Calculated properties

Mn2Ni3Zn (space group P-3m1); r2SCAN; V/N: 12.1 Å^3/atom
rhombohedral CdBe<sub>4</sub>SSe<sub>4</sub> (space group R3m, rhombohedral); r2SCAN; effective mass of electrons: 0.39 m_e
Ti3Mo5 (space group P4/mmm); EAM (force field); Debye characteristic temperature from elastic data: 449.0 K
Fe3Al2 (space group Fdd2), -1.6% biaxial strain in the (010) plane; PET-OMat-S (machine-learned potential); energy relative to the unstrained structure: 5.948 meV per atom; ⟨σ<sub>∥</sub>⟩ (tension positive): -4.806 GPa
cubic PuRu (space group Pm-3m, cubic), uniaxially strained by +0.8% along [110]; r2SCAN (remark: doubtful); DOS near E<sub>F</sub> (about ±0.2 eV): 1.595 states/eV per atom; ⟨v<sub>F</sub>⟩: 2.210 10⁵ m/s; spin polarisation in the vicinity of the Fermi level: 66.47 %; largest atomic spin magnetic moment: 4.639 Bohr magnetons; energy relative to the unstrained structure: 0.213 meV per atom; tension-positive uniaxial stress: 0.463 GPa
monoclinic AmS<sub>2</sub> (space group P2<sub>1</sub>/m, monoclinic); MS1 (remark: not the ground state); theoretical VBM–CBM gap: 0.00 eV
CeCoSb2 (space group P4/nmm); PBEsol; V/N: 21.8 Å^3/atom
gamma-glycine (C<sub>2</sub>H<sub>5</sub>NO<sub>2</sub>) (space group P3<sub>1</sub>, trigonal), at 2 GPa; DD-r2SCANH; theoretical VBM–CBM gap: 9.37 eV; vs expt.: C2H5NO2 (P31) at ambient pressure: optical gap 4.86 eV (UV-vis transmission)
Ni3S4 (space group Fd-3m), at 12 GPa; LDA; DOS near E<sub>F</sub> (about ±0.4 eV): 0.586 states/eV per atom
trigonal HgCd<sub>2</sub>S<sub>2</sub>Se (space group P3m1, trigonal); PBEsol (remark: without LO-TO splitting); highest Γ-point phonon frequency: 281 cm⁻¹
C6H14Fe2N4O4S2 (space group P-1); r2SCAN+D3(BJ); V/N: 10.6 Å^3/atom; vs expt.: volume 11.21 Å³/atom (273 K, diffraction)
monoclinic C<sub>2</sub>H<sub>8</sub>N<sub>4</sub>O<sub>3</sub> (space group P2<sub>1</sub>/c, monoclinic), at 1.5 GPa; TASK; theoretical VBM–CBM gap: 6.63 eV
PbZn7O8 (space group P3m1); vdW-DF-cx (remark: doubtful: it includes the strain energy of another functional's geometry); formation energy per atom: -1.49 eV/atom
trigonal Co<sub>3</sub>Ag<sub>4</sub>Cu<sub>5</sub> (space group P3m1, trigonal); TM; theoretical VBM–CBM gap: 0.00 eV
tetragonal Ti<sub>3</sub>NbCu<sub>2</sub> (space group P4/mmm, tetragonal); PET-MAD-S 1.6 (machine-learned potential); bulk modulus B: 124 GPa
chalcopyrite AgAlS<sub>2</sub> (space group I-42d, tetragonal); GLLB-SC; effective mass of electrons: 0.25 m_e
cubic antiperovskite Ca<sub>3</sub>GeO, +1% equibiaxial strain in (001); r2SCAN; absorption edge at α = 10 μm⁻¹: 1.115 eV; reflectivity R(λ = 589 nm): 35.16 %; real part of the complex refractive index at 589 nm: 3.333; imaginary part of the refractive index at 589 nm: 1.336; real part of the complex refractive index at 193 nm: 1.169; imaginary part of the refractive index at 193 nm: 1.427
orthorhombic SnSSe (space group Cmc2<sub>1</sub>, orthorhombic); HSE06+D3; crystallographic density D<sub>x</sub>: 5.064 g/cm3; average distance from each atom to its closest neighbor: 2.613 angstrom
tetragonal Ru<sub>4</sub>CuGa<sub>5</sub> (space group P4/mmm, tetragonal); PBEsol; bulk modulus B: 201 GPa
rhombohedral MnPb<sub>3</sub>S<sub>2</sub>Te<sub>2</sub> (space group R-3m, rhombohedral); HSE06; net magnetization: 0.62 Bohr magnetons per atom
tetragonal TiHfCN (space group P4/mmm, tetragonal); PET-OMAD-S (machine-learned potential); elastic stiffness constant C<sub>44</sub>: 141.9 GPa; Poisson's ratio (Hill): 0.218; polycrystalline P-wave velocity: 7.076 km s⁻¹; v<sub>t</sub> (polycrystal): 4.250 km s⁻¹; Debye characteristic temperature from elastic data: 634.4 K; vs expt.: TiHfCN (alloy, Fm-3m): Poisson's ratio 0.21 (sound velocity)
orthorhombic ordered Sn<sub>0.3</sub>Ge<sub>0.4</sub>Si<sub>0.3</sub> (space group Imm2, orthorhombic); HSE06; theoretical VBM–CBM gap: 0.65 eV
Rb3MnO4 (space group I-42m); r2SCAN; net magnetization: 0.25 Bohr magnetons per atom
trigonal Bi<sub>2</sub>Se<sub>3</sub> (space group P31c, trigonal), +2% (10-10) biaxial strain, out-of-plane dimension fixed; HSE06; theoretical minimum direct band gap: 1.558 eV; harmonic mean of the directional hole effective masses: 1.392 m_e; vs expt.: unstrained Bi2Se3 (R-3m): hole mass 0.25 m_e (density-of-states, from transport); unstrained Bi2Se3 (tetradymite, R-3m): band gap 0.27 eV (298 K)
orthorhombic CuPdAgIn (space group Pmm2, orthorhombic); PBEsol; DOS near E<sub>F</sub> (about ±0.2 eV): 0.338 states/eV per atom
orthorhombic TaNbO<sub>5</sub> (space group Pmc2<sub>1</sub>, orthorhombic); PBEsol; formation energy per atom: -2.75 eV/atom
trigonal IrC<sub>6</sub>N<sub>6</sub>H<sub>3</sub> (space group P-31m, trigonal); PET-OMat-S (machine-learned potential); bulk modulus B: 50 GPa
monoclinic ordered MoS<sub>0.25</sub>Se<sub>1.5</sub>Te<sub>0.25</sub> (space group Cm, monoclinic); rev-vdW-DF2 (remark: doubtful); effective mass of electrons: 0.61 m_e
monoclinic ordered Ga<sub>1.5</sub>Al<sub>0.5</sub>NAs (space group Pm, monoclinic); MS0; DOS near E<sub>F</sub> (about ±0.2 eV): 0.023 states/eV per atom
cubic CaSiSe<sub>3</sub> (space group Pm-3m, cubic); MACE-MPA-0 (machine-learned potential) (remark: without LO-TO splitting); highest Γ-point phonon frequency: 147 cm⁻¹
triclinic ordered InTe<sub>0.25</sub>Se<sub>0.25</sub>S<sub>0.5</sub> (space group P1, triclinic), Cm configuration, 50% heteroatomic pairs; r2SCAN+D3(BJ); theoretical VBM–CBM gap: 1.00 eV
rhombohedral ordered ZnS<sub>0.6</sub>Se<sub>0.4</sub> (space group R3m, rhombohedral); vdW-DF2; harmonic mean of the directional hole effective masses: 0.338 m_e